Computed values

Ga$_2$In$_2$S$_3$Se in P3m1, trigonal, under 1.5 GPa by HSE06+D3 => volume 24 Å³/atom
Ga$_2$GeRb$_2$Si in P-6m2, hexagonal, under biaxial strain of +1% in the (0001) plane by MACE-MPA-0 (machine-learned potential) => volume 30 Å³/atom
vanadium tantalum carbide (VTaC) in R3m, rhombohedral by SevenNet-l3i5 (machine-learned potential) => volume 13 Å³/atom
Cs$_2$N$_2$Te in R-3m, rhombohedral by PET-MAD-S 1.6+D3(BJ) (machine-learned potential) => volume 35 Å³/atom
Ag$_2$S$_3$Si in C2/c, monoclinic by HSE => volume 22 Å³/atom
fluorite-type PtSn$_2$ in Fm-3m, cubic by r²SCAN+rVV10 => volume 22 Å³/atom; vs measured: volume 22.25 Å³/atom (diffraction)
cadmium zinc tin arsenide (CdZnSn$_2$As$_4$) in I-4, tetragonal, under 4.5 GPa by r²SCAN => volume 25 Å³/atom
TaMoSSe3 in P3m1 by rVV10 => volume 21 Å³/atom